At the r²SCAN level, lithium antimonide [Fm-3m, #225] (+1.6% biaxial strain in the (001) plane, other dimensions held) shows a calculated minimum vertical band gap of 2.949 eV. When Li3Sb (Fm-3m) is measured, the smallest direct gap is 3.1 eV (film, optical).
According to r²SCAN, AlAs₂B [P-4m2, #115] (-1% biaxial strain in the (001) plane) has a mean atomic volume of 17.9 A^3/atom.